First-principles data

DFT-HSE06 predicts that AlN [P63/mmc] has a V/N of 8.4 Å³/atom. Measurements on AlN (P63mc) find a volume of 10.43 Å³/atom (diffraction).